Calculated properties

formula & symmetry & system & theory & remark & result & measured \\
\hline
MnPd11 & Immm & Ag substituting for Pd (site 2 of 5), 1 in 33 & PBEsol & not the ground state & substitutional energy 0.10 eV & - \\
ZnBa$_{2}$S$_{3}$ & Pnma, no. 62 & - & r²SCAN & - & lattice parameter a 12.10 angstrom; length of lattice vector b 4.216 angstrom; c lattice constant 12.66 angstrom & a = 12.05, b = 4.21, c = 12.65 Å (diffraction, on the paper's own axes) \\
WIrCo2 & - & (010) film, about 9 Å thick ({10-10} on the underlying hexagonal axes) & SOGGA & - & DOS near E$_{F}$ (about ±0.2 eV) 1.151 states/eV per atom; spin polarization near the Fermi level -2.78 %; maximum local spin moment 0.448 Bohr magnetons & - \\
In$_{3}$Zr & I4/mmm, no. 139 & (100) facet, 4.2-Å-thick slab & r²SCAN & - & calculated energy gap 0.00 eV & - \\
ordered La$_{4}$SbSe$_{0.5}$S$_{2.5}$ & Fmmm, no. 69 & - & PBEsol & - & volume per atom 27.2 A^3/atom & - \\
InGaAl3As5 & Cm & - & HSE06 & - & lattice parameter a 13.50 angstrom; length of lattice vector b 4.075 angstrom; c lattice constant 9.988 angstrom; D$_{calc}$ 4.442 g/cm^3; average nearest-neighbour interatomic distance 2.473 angstrom; conventional unit cell angle β 119.5 deg & - \\
CuAg & P4/nmm, no. 129 & - & PET-OMAD-S (machine-learned potential) & - & formation energy from the elements 0.04 eV/atom & - \\
VCaRbCl$_{6}$ & P312, no. 149 & neutral chlorine interstitial (Cl$_\text{i}$), 27-atom supercell & r²SCAN & - & total magnetic moment per cell 5 Bohr magnetons; maximum local spin moment 1.644 Bohr magnetons & - \\
CoAuO$_{2}$ & P6$_{3}$/mmc, no. 194 & zinc incorporated on the cobalt sublattice (Zn$_\text{Co}$), substituted fraction x = 1/8 & r2SCAN+rVV10 & doubtful: the moment doesn't fit the electron count, so bands are partly filled on this k-mesh & total magnetic moment per cell 0.749 Bohr magnetons; maximum local spin moment 0.057 Bohr magnetons & - \\
ordered Hf$_{0.5}$Zr$_{0.5}$SiC$_{2}$ & P3m1, no. 156 & - & r²SCAN & - & median energy of optical transitions 4.150 eV & - \\
InNi$_{6}$Ta & P4/mmm, no. 123 & manganese incorporated on the nickel sublattice (Mn$_\text{Ni}$) (next to 2 In, 8 Ni and 2 Ta), substituted fraction x = 1/24 & PBEsol & - & DOS near E$_{F}$ (about ±0.4 eV) 0.486 states/eV per atom; spin polarization near the Fermi level -24.12 %; total magnetic moment per cell 3.245 Bohr magnetons; maximum local spin moment 2.746 Bohr magnetons & - \\
V$_{2}$MgO$_{4}$ & Imma, no. 74 & selenium incorporated on the oxygen sublattice (Se$_\text{O}$) (next to 2 Mg and 2 V), substituted fraction x = 1/16 & PBEsol & - & DOS near E$_{F}$ (about ±0.4 eV) 0.472 states/eV per atom; spin polarization near the Fermi level 88.87 %; total magnetic moment per cell 16 Bohr magnetons; maximum local spin moment 1.819 Bohr magnetons & - \\